Calculated properties

formula & space group & case & functional & remark & highest zone-center phonon [cm⁻¹] & experiment \\
\hline
vacancy-ordered double perovskite SnCs$_{2}$Cl$_{6}$ & Fm$\bar{3}$m & biaxial ε$_{∥}$ = -0.5%, (001) plane & GGA-PBEsol & without LO-TO splitting & 293 & unstrained SnCs2Cl6 (vacancy-ordered double perovskite, Fm-3m): highest zone-centre phonon 308 cm⁻¹ (powder, Raman spectroscopy) \\
TiCu2Al & P4mm & - & GGA-PBEsol & without LO-TO splitting & 312 & - \\
α-Bi$_{2}$Mg$_{3}$ & - & - & GGA-PBEsol & without LO-TO splitting & 231 & - \\
NaNCO & R3m & - & GGA-PBEsol & without LO-TO splitting & 2268 & - \\
orthorhombic Ca2Si & Pnma & - & GGA-PBEsol & without LO-TO splitting & 264 & - \\
AlCu$_{2}$Ru & F$\bar{4}$3m & - & GGA-PBEsol & without LO-TO splitting & 317 & - \\
ScInN2 & P4/mmm & - & GGA-PBE & without LO-TO splitting & 496 & - \\
rock-salt MgS & Fm-3m & at 10 GPa & GGA-PBEsol & without LO-TO splitting & 315 & MgS (Fm-3m) at ambient pressure: highest zone-centre phonon 240 cm⁻¹ (infrared spectroscopy) \\
Ir$_{3}$Hf & Pm$\bar{3}$m & - & LDA & without LO-TO splitting & 182 & - \\
YScN$_{2}$ & R3m & - & GGA-PBE & without LO-TO splitting & 581 & - \\
B2 MgY & Pm-3m & +2.4% uniaxial strain along [110], other dimensions held & MEAM (force field) & without LO-TO splitting & 160 & - \\
LiZr & Pm$\bar{3}$m & keeping the ZrRu lattice & MACE-MPA-0 (machine-learned potential) & without LO-TO splitting & 405 & - \\
ordered Hg$_{0.5}$Mg$_{0.5}$S & R3m & - & GGA-PBEsol & without LO-TO splitting & 329 & - \\
GaAl2SbAs2 & I-4m2 & - & GGA-PBE & without LO-TO splitting & 359 & - \\
beta′-CdAg & - & at a pressure of 3 GPa & PET-OMAD-S (machine-learned potential) & without LO-TO splitting & 149 & - \\
Sc4C3 & R-3m & - & GGA-PBEsol & without LO-TO splitting & 616 & - \\
TaHfC$_{2}$ & P4/mmm & - & r²SCAN & without LO-TO splitting & 637 & - \\
Mo3Ag & Pm-3m & - & MACE-MPA-0 (machine-learned potential) & without LO-TO splitting & 201 & - \\
2H-MoSSe & P63mc & +1% biaxial strain in the (0001) plane & rev-vdW-DF2 & without LO-TO splitting & 426 & MoSSe (Janus 2H-type monolayer, P3m1): highest zone-centre phonon 444 cm⁻¹ (monolayer, 10 K, Raman) \\
ordered CdS$_{0.5}$Se$_{0.5}$ & P$\bar{4}$m2 & - & GGA-PBEsol & without LO-TO splitting & 251 & - \\
AlBAs$_{2}$ & P$\bar{4}$m2 & - & GGA-PBEsol & without LO-TO splitting & 606 & - \\
rock-salt TiC & Fm$\bar{3}$m & at a pressure of 6 GPa & LDA & without LO-TO splitting & 574 & - \\
VWTiC & P6$_{3}$mc & - & PET-OMat-S (machine-learned potential) & without LO-TO splitting & 664 & - \\
MgAl & Fd-3m & - & PET-OMat-S (machine-learned potential) & without LO-TO splitting & 261 & - \\
ZnHgSSe & R3m & - & Stillinger-Weber (force field) & without LO-TO splitting & 425 & - \\
PdAgSnSb & P3m1 & - & PET-MAD-S 1.6 (machine-learned potential) & without LO-TO splitting & 189 & - \\
SnGaCaH & P3m1 & - & PET-OMAD-S (machine-learned potential) & without LO-TO splitting & 1251 & - \\
BaAuSF & P4/nmm & - & GGA-PBEsol & without LO-TO splitting & 280 & - \\
half-Heusler PtMgSb & F$\bar{4}$3m & - & GGA-PBEsol & without LO-TO splitting & 240 & - \\
WSiAs & P4/nmm & - & PET-MAD-S 1.6 (machine-learned potential) & without LO-TO splitting & 480 & - \\
NbP & P-6m2 & - & SevenNet-l3i5 (machine-learned potential) & without LO-TO splitting & 373 & NbP (non-centrosymmetric body-centred tetragonal (NbAs type), I41md): highest zone-centre phonon 389.2 cm⁻¹ (single crystal, 300 K, polarized micro-Raman) \\
NaSbF$_{6}$ & Fm$\bar{3}$m & at a pressure of 6 GPa & GGA-PBEsol & without LO-TO splitting & 698 & - \\